wurtzite silicon carbide, under uniaxial strain of -1.5% in the [11-20] direction / DFT-PBEsol / average volume per atom 10.2 Å³/atom [experiment: unstrained SiC (P63mc): volume = 10.34 Å³/atom (diffraction)]
LuScSi2O7 in C2, +3% (001) biaxial strain / DFT (r2SCAN) / computed band gap 5.08 eV